Calculated properties

DFT (r2SCAN) gives tetragonal CuNi₂Zr (space group No. 139) a calculated band gap of 0.00 eV.

DFT-LDA gives PbCdS2 (space group P4/mmm) a calculated band gap of 0.00 eV.

rSCAN predicts that PtCoO2 (space group R-3m) (+1.5% uniaxial strain along [0001]) has a calculated band gap of 0.00 eV. When unstrained PtCoO2 (delafossite 3R, R-3m) is measured, the band gap is 0 eV (metallic, no gap).

HSE12 predicts that BaCu2O2 (space group I41/amd) has a calculated band gap of 3.08 eV.

hybrid DFT (HSE06) gives Ti6Ga2Se (space group Fm-3m) (remark: doubtful: the gap is so narrow that the bands may be crossed or inverted) a calculated band gap of 0.08 eV.

HSE12s gives trigonal Zn₂Au₂Pb₃P₄ (space group No. 164) a calculated band gap of 0.00 eV.

HSE12+SOC predicts that Li2ThBi2 (space group P-3m1) (at 2 GPa) (remark: doubtful: the gap is so narrow that the bands may be crossed or inverted) has a calculated band gap of 0.10 eV.

hybrid DFT (HSE06) predicts that rhombohedral Co₃CdO₄ (space group No. 166) (remark: doubtful) has a calculated band gap of 2.19 eV.

DFT (PBEsol) gives tetragonal ZnHg₂MgTe₄ (space group No. 82) (using the CdHg₂ZnTe₄ cell parameters) a calculated band gap of 0.42 eV.

DD-RSH-CAM predicts that trigonal La₂STeH₂ (space group No. 164) has a calculated band gap of 2.61 eV.

hybrid DFT (HSE06) gives rhombohedral BiInRb₂Cl₆ (space group No. 146) (using the K₂InBiCl₆ cell parameters) a calculated band gap of 2.66 eV.

hybrid DFT (HSE06) predicts that KBe4As3 (space group P4/mmm) has a calculated band gap of 1.03 eV.

DFT (r2SCAN) gives rhombohedral Ge₃Si₆C (space group No. 160) (biaxially strained by +1% in the (0001) plane) a calculated band gap of 0.00 eV.

hybrid DFT (HSE06) predicts that orthorhombic Co₄SiGe (space group No. 26) (remark: doubtful: the cell isn't fully relaxed) has a calculated band gap of 0.00 eV.

hybrid DFT (HSE06) predicts that trigonal Cu₅AgRu₂ (space group No. 156) has a calculated band gap of 0.00 eV.

DFT (PBEsol) gives tetragonal Mn₂WVTa₄ (space group No. 123) (biaxially strained by +1% in the (001) plane) a calculated band gap of 0.00 eV.

WC predicts that tetragonal CoCrTa₂ (space group No. 123) has a calculated band gap of 0.00 eV.

HISS predicts that RuCo3Pt2Ni2 (space group P-4m2) (at 4 GPa) has a calculated band gap of 0.00 eV.

DFT-LDA predicts that monoclinic Al₂InGaN₄ (space group No. 12) (using the ScInAl₂N₄ cell parameters) has a calculated band gap of 1.55 eV.

DFT (r2SCAN) predicts that BaPb4S5 (space group Immm) (on the lattice of BaPb4Se5) has a calculated band gap of 1.56 eV.

DFT (PBEsol) predicts that monoclinic CdAu₄Hf (space group No. 12) (using the HfAu₄Zn cell parameters) has a calculated band gap of 0.00 eV.

hybrid DFT (HSE06) predicts that tetragonal FeCsSb (space group No. 129) has a calculated band gap of 0.00 eV.

TPSS gives AlGaNb2O8 (space group Cm) a calculated band gap of 3.62 eV.

hybrid DFT (HSE06) predicts that trigonal Zn₅Cd₃S₆Te₂ (space group No. 156) (biaxially strained by -1.6% in the (0001) plane) has a calculated band gap of 1.06 eV.